Formula & Space group & System & Theory & Remark & Mean atomic volume [A^3/atom] & experimental value \\
\hline
Td-tungsten ditelluride & - & - & r²SCAN+D3(BJ) & - & 26 & - \\
Ta$_{2}$N$_{2}$PI & Pc & - & PET-OMAD-S (machine-learned potential) & - & 19 & - \\
CoNi$_{3}$Si$_{8}$ & Pmmm & (001) in-plane biaxial strain of +1% & GFN1-xTB (tight binding) & - & 15 & - \\
Ba2 Co1 Mo1 O6 & Fm-3m & - & SevenNet-0 (machine-learned potential) & not the ground state & 14 & volume 13.22 Å³/atom (diffraction) \\
W$_{2}$Mo$_{2}$SeTe$_{7}$ & P3m1 & - & rev-vdW-DF2 & - & 25 & - \\
Ti3SiO8 & P2/m & - & GGA-PBEsol & - & 10 & - \\
TaNbO5 & P2/m & - & PBEsol+U & - & 12 & - \\
Ag2PbSnTe4 & I-4 & +1.6% biaxial strain in the (001) plane & PET-OMAD-S (machine-learned potential) & - & 36 & - \\
LaMn$_{2}$F$_{8}$ & I$\bar{4}$2m & - & PBE+U & - & 14 & - \\
NbCoAl$_{2}$ & P4/mmm & - & PET-OMat-S (machine-learned potential) & - & 15 & - \\
ZrSi$_{7}$C$_{8}$ & Pm & - & PET-OMAD-S+D3(BJ) (machine-learned potential) & - & 11 & - \\
In$_{3}$GaN$_{4}$ & P$\bar{4}$3m & - & r²SCAN & - & 15 & - \\